Simulation summary

| crystal | space group | method | volume per atom [Å³/atom] | experimental value |
|---|---|---|---|---|
| Tl<sub>3</sub>VO<sub>4</sub> (thallium(I) orthovanadate) | Imm2 | DFT-r2SCAN | 19.7 | - |
| Li<sub>2</sub>BaSiS<sub>4</sub> | I-42m | DFT-r2SCAN | 22.0 | - |
| Pt<sub>5</sub>Hg<sub>4</sub> | I4/mmm | DFT-r2SCAN | 17.4 | - |
| MgCu<sub>2</sub>ZnGe<sub>2</sub> | P4/nmm | DFT-r2SCAN | 15.6 | - |
| LaZnPO | P3m1 | DFT-r2SCAN | 18.4 | - |
| Zr4BSe3 | P63/mmc | DFT-r2SCAN | 18.9 | - |
| Li3InN2 | Ia-3 | DFT-HSE06 | 10.6 | - |
| CaZn<sub>7</sub>O<sub>8</sub> | P3m1 | DFT-r2SCAN | 12.4 | - |
| TcRuAl2 | P4/mmm | DFT-PBEsol | 13.6 | - |
| NaSrFeF<sub>6</sub> | P3 | r2SCAN+U | 13.2 | NaSrFeF6 (P212121): volume = 14.51 Å³/atom (diffraction) |
| joséite-A (Bi<sub>4</sub>TeS<sub>2</sub>) | - | rev-vdW-DF2 | 30.4 | - |
| TlLa<sub>2</sub>CuSe<sub>4</sub> | Cmcm | r2SCAN+rVV10 | 28.3 | - |